## HfNbTa₆Si₈ in Amm2, #38
GGA-PBE results
theoretical density: 10.06 g cm⁻³
mean nearest-neighbour distance: 2.672 Å
length of lattice vector a: 8.087 Å
b: 6.508 Å
c-axis lattice parameter: 9.917 Å
average distance between Nb and its 12 nearest neighbours: 2.877 Å

## ThGe₂(001) slab in Cmcm, #63, 9.9 Å film
r²SCAN results
surface energy: 1.05 J m⁻²

## beta-tin-type InSb in I4̄m2, #119, Hg at the In position (Hg_In), under -1% of biaxial strain in the (001) plane, 6.25% Hg
GGA-PBEsol results
electronic DOS in a window of about ±0.4 eV centered on the Fermi energy: 0.426 states/eV per atom

## Al3InN4 in P-43m, Sn substituting for In, 1 in 4
HSE results
calculated largest spacing between adjacent energy levels near the Fermi level: 3.438 eV
calculated HOMO-LUMO gap: 0.000 eV

## hexagonal graphite (C), neutral lattice vacancy (v_C) (site 1 of 2), 48-atom cell
SCC-DFTB+LJ (tight binding) results
remark: doubtful: the moment doesn't fit the electron count, so bands are partly filled on this k-mesh
net spin magnetic moment per cell: 2.142 μB
highest spin moment of any atom: 0.521 μB

## InGaSe3 in R32, Zn substituting for Ga, 1 in 6
PET-OMat-S (machine-learned potential) results
substitutional energy: 0.29 eV

## Si2CGe in P3m1, (11-20) surface, 3.4 Å film
r²SCAN results
electron affinity χ: 4.21 eV

## α-PbO2-type SnO2 in Pbcn, (001) surface, 5.3 Å film
HSE06@PBE results
calculated smallest valence-to-conduction band gap at the same k-point: 2.392 eV
experiment: SnO2 (Pbcn): band gap = 3.74 eV (film, optical transmission)

## Cd5S4Se in Imm2, (100) surface, 8.3 Å film
Stillinger-Weber (force field) results
surface energy: 0.89 J m⁻²

## ordered BaZr₀.₅Ti₀.₅O₃ in Fm3̄m, #225
PBE+U results
calculated largest spacing between adjacent energy levels near the Fermi level: 2.630 eV
calculated HOMO-LUMO gap: 2.630 eV
experiment: BaZr0.5Ti0.5O3 (alloy, Pm-3m): band gap = 3.3 eV (diffuse reflectance)

## ordered W₀.₅Mo₀.₅ in Cmmm, #65
revPBE results
electronic DOS in a window of about ±0.2 eV centered on the Fermi energy: 0.537 states/eV per atom

## SnSiO4 in P-421m, (001) surface, 11.9 Å film
GGA-PBE results
surface energy: 2.31 J m⁻²

## FeCo₄(100) slab in C2/m, #12, 10.7 Å film
PET-OMat-S (machine-learned potential) results
surface energy: 2.53 J m⁻²

## PtPdSi2 in P21/m
GGA-PBE results
smallest interatomic separation: 2.445 Å

## AuGaAl(110) slab in P4mm, #99, 12.9 Å film
r²SCAN results
work function: 4.69 eV

## Ga₂AlP₃(100) slab in I4̄m2, #119, 7.7 Å film
PBE+D3 results
ionization potential: 5.40 eV